First-principles data

Q: What does PBEsol give for hexagonal Ag2PdSn (#187)?
A: The average volume per atom is 18.2 Å³/atom.

Q: What does PBEsol give for monoclinic ordered Na0.75Li0.25O (#8)?
A: The average volume per atom is 12.9 Å³/atom.

Q: What does SevenNet-l3i5 (machine-learned potential) give for orthorhombic Ag4MgNiPd3 (#44)?
A: The average volume per atom is 16.3 Å³/atom.

Task: estimate the PBEsol result for orthorhombic ordered CdSe0.4S0.2Te0.4 (#44).
Answer: average volume per atom 29.7 Å³/atom

Q: What does SevenNet-l3i5 (machine-learned potential) give for monoclinic ordered Mn8Si0.5Ge0.5 (#12)?
A: The average volume per atom is 11.0 Å³/atom.

Q: What does PBEsol give for trigonal Ba2MgSn6 (#164)?
A: The average volume per atom is 29.2 Å³/atom.

Q: What does r²SCAN give for monoclinic ordered PbSnSTe0.25Se0.75 (#8) (remark: doubtful: the cells may differ in a second way, such as a distortion that only some of them made, so their differences needn't come from the stated change)?
A: The average volume per atom is 28.1 Å³/atom.

Task: estimate the PBEsol result for layered hexagonal MgMoN2.
Answer: average volume per atom 9.6 Å³/atom
Experimentally, MgMoN2 (P63/mmc) has a volume of 9.68 Å³/atom (298 K, diffraction).